| crystal | space group | case | theory | remark | result | measured |
|---|---|---|---|---|---|---|
| cubic magnesium silicide | Fm-3m | - | DFT (PBE) | - | longitudinal wave velocity of the polycrystalline aggregate 7.652 km/s; S-wave velocity of the polycrystalline material 4.815 km/s; Debye temperature from elastic constants 568.1 K | Debye temperature = 578 K (from elastic constants, from measured elastic constants) |
| monoclinic calcium acetylide-II(010) surface | - | slab thickness = 8.2 Å | DFT (PBE) | - | E_vac − E_CBM 3.2 eV | - |
| zinc-blende ZnS | - | - | DFT (PBEsol) | - | bulk modulus B 80 GPa | bulk modulus = 77.1 GPa (sphalerite, 298 K, adiabatic) |
| rhombohedral SnSi13 | R3 | B substituting for Si (BSi) (site 4 of 5), site fraction 1/26 | PET-OMat-S (machine-learned potential) | - | ΔE_sub 0.4 eV | - |
| cubic Nb3WC4 | Pm-3m | - | PET-MAD-S 1.6 (machine-learned potential) | - | average volume per atom 11 Å3/atom | - |
| monoclinic InAlO3 | Cm | - | DFT (PBE) | - | formation energy per atom -2.1 eV per atom | - |
| monoclinic ordered Pt2Ge0.5Si0.5 | C2/m | neutral Pt on the Si site (PtSi), 24-atom host supercell, chemical potentials taken from the elemental phases | SevenNet-0 (machine-learned potential) | doubtful | formation enthalpy 2.9 eV | - |
| orthorhombic SnSi3CGe3 | Pmm2 | In substituting for Sn (InSn), site fraction 1/4 | PET-MAD-S 1.6 (machine-learned potential) | - | ΔE_sub -0.1 eV | - |
| trigonal CSi3 | P3 | - | GFN1-xTB (tight binding) | - | average volume per atom 16 Å3/atom | - |
| α-silver gallium oxide(11-20) surface | R-3m | slab thickness = 9.0 Å | r2SCAN meta-GGA | - | E_surf 1.1 J m-2 | - |
| orthorhombic ordered Hf0.25Zr0.75O2 | Pmm2 | neutral O vacancy defect (VO) (site 2 of 6), 24 atoms per supercell | DFT (PBE) | - | calculated largest energy gap near the Fermi level 2.604 eV; calculated E_gap (HOMO-LUMO) 1.003 eV | - |
| orthorhombic AgAuO | Cmme | - | HSE06@PBE | - | calculated largest energy gap near the Fermi level 1.597 eV; calculated E_gap (HOMO-LUMO) 1.597 eV | - |
| orthorhombic TaWMo(100) surface | Fmm2 | slab thickness = 6.4 Å | r2SCAN meta-GGA | - | D(E) averaged from about 0.2 eV below to about 0.2 eV above EF 1.220 states/eV per atom | - |
| wurtzite gallium(III) nitride(10-10) surface | - | slab thickness = 11.0 Å | revPBE+D3(BJ) | - | E_vac − E_CBM 3.9 eV | electron affinity = 4.06 eV ((10-10) face, scanning tunnelling spectroscopy in vacuum) |
| B20 NiSi | P213 | (001) surface, 4.5 Å film | DFT (PBE) | - | work function Φ 4.7 eV | NiSi (Pnma): work function = 4.82 eV |
| zinc-blende aluminum antimonide(110) surface | - | slab thickness = 13.2 Å | PBEsol+D3(BJ) | - | ionisation energy 4.8 eV | ionisation energy = 5.22 eV ((110) face) |
| rhombohedral ScZnAlO4 | R3m | - | DFT-LDA | without LO-TO splitting | highest-frequency Γ mode without LO–TO splitting 716 1/cm | - |
| monoclinic GeSiN2O | Cm | - | MACE-MPA-0+D3(BJ) (machine-learned potential) | - | average volume per atom 13 Å3/atom | - |
| rhombohedral La2NP | R-3m | C substituting for N (CN), +1% (0001) biaxial strain ({111} of the parent cubic lattice), 1 out of 7 replaced | r2SCAN meta-GGA | doubtful | D(E) averaged from about 0.4 eV below to about 0.4 eV above EF 0.228 states/eV per atom | - |
| boron nitride | - | two-dimensional crystal | PBEsol+D3(BJ) | - | E_vac − E_CBM 1.2 eV | - |
| InGaAlN3 | P3m1 | (11-20) surface, 9.8 Å film | HSE06@PBE | - | ionisation energy 6.1 eV | - |
| Mg3ZnTe4 | P-43m | Cl substituting for Te, 1 in 16 | r2SCAN meta-GGA | doubtful | net spin magnetization integrated over the cell 0.247 μ_B; largest atomic spin magnetic moment 0.041 μ_B | - |
| Hf2ZrS6 | - | neutral S vacancy defect (VS) (next to 2 Hf and 1 Zr) in a sheet, 27-atom host supercell, chemical potentials taken from the elemental phases | DFT (PBE) | doubtful | formation enthalpy 3.2 eV | - |
| beta′-molybdic oxide | - | - | r2SCAN meta-GGA | - | a 7.191 Å; unit-cell edge length b 7.621 Å; lattice parameter c 10.53 Å; ∠(a, c) of the conventional cell 132.0 deg | a = 7.425 Å (neutron powder diffraction, on the paper's own axes) |